First-principles data

GaAlIn2As3Sb [Amm2], Amm2 ordering, 50% unlike pairs | DFT-r2SCAN (remark: doubtful: it includes the strain energy of another functional's geometry) | energy relative to the Pmm2 order 9.733 meV/atom
Li2TaNbO6 [P4/mmm] | DFT-PBE (remark: doubtful) | hole mass (harmonic mean over directions) 1.832 m_e
PbIn9 [C2] | DFT-r2SCAN | density of states at the Fermi level 0.418 states/eV per atom
Ge2Si [C2/m] | GFN1-xTB (tight binding) | calculated smallest direct gap 0.748 eV
Al2MgCGe [P3m1] | DFT-PBE | calculated band gap 0.00 eV
Ga3InNSb3 [R3m] | DFT-r2SCAN | density of states within about 0.2 eV of the Fermi level 0.360 states/eV per atom
barium strontium manganese oxide (BaSrMn2O6) [P4/mmm], lattice parameters set to BaSrTa2O6 values | DFT-PBEsol | net moment 0.63 μB per atom
Sn3Se5Te, freestanding sheet | vdW-DF-cx (remark: doubtful) | electron affinity 5.28 eV
Al4PAs3 [Amm2] | r2SCAN+rVV10 | mean electron mass 0.30 electron masses
platinum cobalt silicide (PtCo3Si4) [R3] | DFT-PBEsol | density 8.791 g/cm³ | mean distance to the nearest neighbour 2.340 Å | lattice constant a 6.343 Å | lattice constant c 7.876 Å | mean distance from the Pt site to its 13 nearest neighbours 2.609 Å
In [Im-3m] | RPBE | volume 29.2 Å³ per atom [measured: In (I4/mmm): volume 26.14 Å³/atom (diffraction)]
strontium zirconium titanium oxide (Sr2ZrTiO6) [I4/m] | DFT-PBE (remark: doubtful: it includes the strain energy of another functional's geometry) | energy of formation -3.19 eV per atom